CsTlZrF8 (space group C2/c) by HSE → computed band gap 4.8 eV
MgSe (space group P63/mmc) by HSE06+D3 → computed band gap 3.0 eV; vs lab value: MgSe (zincblende, F-43m): band gap 4.0 eV
SnPbKRbBr2Cl4 (space group P2_1/m, monoclinic) by G0W0 with spin-orbit coupling → computed band gap 4.4 eV
B6O3N4 (space group P6_3/m, hexagonal) by r²SCAN → computed band gap 5.4 eV
TiTl2O3 (space group Pnma, orthorhombic) by an optimally tuned hybrid with spin-orbit coupling → computed band gap 3.1 eV
zinc-blende BeSe (space group F-43m) by HSE → computed band gap 3.5 eV; vs lab value: band gap 4.2 eV
BeAl2SiP4 (space group Pc) by HSE → computed band gap 2.1 eV
PtBeBr6 (space group Cm, monoclinic) by r²SCAN → computed band gap 0.7 eV
Cu2LiSbS4 (space group I-4, tetragonal) by HSE06+D3 → computed band gap 1.5 eV
La2ThSiTe3 (space group P212121) by HSE → computed band gap 0.4 eV
Al2Ca4Sb2Te3 (space group R-3m, rhombohedral) by HSE → computed band gap 1.0 eV
indium(III) selenide (In2Se3) (space group R3m, rhombohedral) by HSE → computed band gap 1.2 eV; vs lab value: band gap 1.25 eV (alpha (3R), rhombohedral layered, 300 K, scanning tunnelling spectroscopy)
Ta2SiB2 (space group Pmmn, orthorhombic) by r²SCAN → computed band gap 0.0 eV
Ag2GeS3 (space group Pnnm, orthorhombic) by HSE → computed band gap 2.0 eV; vs lab value: Ag2GeS3 (Cmc21): band gap 1.98 eV (optical absorption edge)
Li2SrCaMgSiN4 (space group P21/m) by HSEsol → computed band gap 2.9 eV
PdSr4Se3 (space group R-3m, rhombohedral) by r2SCANh → computed band gap 1.5 eV
InP2O2N3 (space group Cm) by r²SCAN → computed band gap 4.0 eV
NaAs (space group P21/c) by HSE → computed band gap 1.2 eV
Li20Al4H7F25 (space group Cm) by HSE → computed band gap 6.2 eV
Au2Ta9 (space group I4/mmm, tetragonal) by r²SCAN → computed band gap 0.0 eV
Hf2N2Te (space group Immm, orthorhombic) by HSE → computed band gap 1.5 eV
Al2Cd2S5 (space group P-3m1, trigonal) by G0W0 with spin-orbit coupling → computed band gap 2.5 eV
MgBeB6 (space group Imma) by HSE → computed band gap 0.0 eV
yttrium metaborate (YB3O6) (space group P2_1/c, monoclinic) by r2SCAN+rVV10 → computed band gap 6.3 eV